First-principles data

| formula | symmetry | system | functional | calculated lowest direct band-gap energy E_dir [eV] | experiment |
|---|---|---|---|---|---|
| wurtzite gallium(III) phosphide | P6₃mc | +0.5% uniaxial strain along [11-20] | HSE06@PBE | 2.106 | GaP (wurtzite, P63mc): band gap 2.13 eV (nanostructure, 4 K) |
| magnesium germanium nitride | P3m1 | - | HSE06 | 1.270 | MgGeN2 (Pna21): band gap 4.28 eV (film, optical transmittance) |